Simulation summary

At the PBE+D3(BJ) level, Nb3VSe8 (P3m1) (+3.38% shear strain between [0001] and [1-100]) shows a density of states within about 0.4 eV of the Fermi level of 0.651 states/eV per atom, a spin polarisation near the Fermi level of -8.54 %, a largest spin moment on one atom of 0.827 μB, an energy relative to the unstrained cell of 1.335 meV/atom and a shear stress of 0.595 GPa. At the PBEsol level, BiNa3O4 (Cmmm) ((001) biaxial strain, ε = -2.4%) (remark: without LO-TO splitting) shows a highest zone-center phonon frequency of 567 cm⁻¹. At the PBE level, 3C-CSi (F-43m) (-3% (001) biaxial strain, out-of-plane dimension fixed) shows an energy relative to the unstrained cell of 32.04 meV/atom and a mean in-plane stress, positive in tension of -17.31 GPa. At the PBEsol level, As3BGaIn (P3m1) (in the InGaBP3 lattice) shows a mean distance to the nearest neighbour of 2.214 Å and a mean distance from the As site to its first shell of neighbours of 2.289 Å. According to GFN1-xTB (tight binding), ordered Sn0.2Si0.8C (P3m1) ((0001) biaxial strain, ε = -2.4%) has a computed smallest direct gap of 2.607 eV. At the PBE level, MnTe (P63/mmc) (remark: doubtful) shows a density of states within about 0.2 eV of the Fermi level of 0.317 states/eV per atom. According to PBE, AlHf2KO6 (P4/mmm) (in the KScHf2O6 lattice) has a computed band gap of 0.1 eV. At the PBEsol level, CrCoTe2 (P-3m1) shows a formation energy of 0.0 eV per atom. At the MS2 level, wurtzite SiGe (P63mc) (+3.6% biaxial strain in the (0001) plane) shows an energy relative to the unstrained cell of 35.36 meV/atom and a mean in-plane stress, positive in tension of 6.909 GPa. In experiments on HgGa2S4 (I-4), the band gap is 2.84 eV. According to PBE, HgGa2S4 (Fmm2) has a computed band gap of 1.5 eV. According to rev-vdW-DF2, MoReS2Te2 (P-6m2) (at 4.5 GPa) has a density of states within about 0.2 eV of the Fermi level of 0.362 states/eV per atom. According to PBE, Ga4PAs3 (Cm) has a hole mass (harmonic mean over directions) of 0.077 m_e. According to PBE+D3(BJ), Ga2InN3 (I-4m2) ([001] axis strained uniaxially by +2%) (remark: without LO-TO splitting) has a highest zone-center phonon frequency of 641 cm⁻¹. At the PBE level, GeSiW (I4mm) (+2% (001) biaxial strain, out-of-plane dimension fixed) shows a mean distance to the nearest neighbour of 2.653 Å, a shortest distance from Ge to its first shell of neighbours of 2.639 Å and a longest distance from Ge to its first shell of neighbours of 2.755 Å. At the PET-OMat-S (machine-learned potential) level, P4Re3V (Pmm2) shows a bulk modulus of 225 GPa. According to PET-OMat-S (machine-learned potential), Ag3Cu11Ir2 (P3m1) has an elastic constant C44 of 37.69 GPa. At the rev-vdW-DF2 level, Ge3As5 (R3m) (at 1 GPa) shows a density of states within about 0.2 eV of the Fermi level of 0.337 states/eV per atom. As measured, unstrained AlO4Ta (C2/m) has a volume of 11.73 Å³/atom (diffraction). At the PBE level, AlO4Ta (I-4m2) ((001) biaxial strain, ε = -1%) shows a volume of 12 Å³ per atom. At the PBE level, MnTaZr (Imma) ((010) biaxial strain, ε = -3%) shows a longest distance from Mn to its first shell of neighbours of 3.270 Å and a strain normal to the (010) plane of 2.977 %. According to PET-MAD-S 1.6 (machine-learned potential), Ag5CuSn2 (Pmm2) has a formation energy of 0.1 eV per atom. According to LDA, ordered Ru2Ge0.5Si0.5 (P-6m2) (under 6 GPa) has a density of states within about 0.2 eV of the Fermi level of 1.361 states/eV per atom. According to PBE, Li2O6PbW (P4/m) (remark: doubtful: the gap is so narrow that the bands may be inverted) has a hole mass (harmonic mean over directions) of 1.847 m_e. At the MACE-MPA-0 (machine-learned potential) level, ordered WGe0.6Si1.4 (Fmm2) shows a volume of 14 Å³ per atom. Experimentally, Al2GaN3 (alloy, P63mc) has a band gap of 4.87 eV (film, optical transmittance and reflectance). At the RPBE level, Al2GaN3 (Pm) ([010] axis strained uniaxially by +1%) shows a computed band gap of 3.1 eV. According to PBEsol, Al3CuRh (P-3m1) (remark: doubtful: it includes the strain energy of another functional's geometry) has a formation energy of -0.6 eV per atom. When ZrCd3 (P4/mmm) is measured, the volume is 20.99 Å³/atom (diffraction). According to LDA, ZrCd3 (Pm-3m) has a volume of 20 Å³ per atom. According to r2SCAN, ordered CaBr1.5Cl0.5 (Pm) has a mean electron effective mass of 0.78 electron masses. According to LAK, ZrSi5C2Ge4 (Pm) (remark: doubtful: it includes the strain energy of another functional's geometry) has a formation energy of 0.2 eV per atom. At the PBEsol level, Si2GeO6 (C222) (-2% biaxial strain in the (100) plane) shows a lattice constant a of 5.245 Å, a lattice constant b of 8.864 Å, a lattice constant c of 5.554 Å, a density of 2.891 g/cm³, a mean distance to the nearest neighbour of 1.625 Å and a shortest distance from Ge to its first shell of neighbours of 1.727 Å. At the PET-OMat-S (machine-learned potential) level, CuF12MnRh2 (P-1) (remark: not the ground state) shows a shear modulus (Hill average) of 22.37 GPa and a Young's modulus (Hill average) of 53.40 GPa. As measured, LaN (Fm-3m) has a Debye temperature of 300 K (calorimetric). At the MACE-MPA-0 (machine-learned potential) level, wurtzite LaN (remark: doubtful: it relaxed to a cell whose proportions differ from the given one's by over 8%) shows an elastic constant C44 of 55.90 GPa, a Poisson's ratio (Hill average) of 0.320, a longitudinal speed of sound in a polycrystal of 4.854 km/s, a transverse speed of sound in a polycrystal of 2.498 km/s and an elastic Debye temperature of 298.7 K. According to MACE-MPA-0 (machine-learned potential), B2CoMn3 (Fmm2) has a lowest optical phonon at the zone centre (negative if imaginary) of 164.9 cm⁻¹.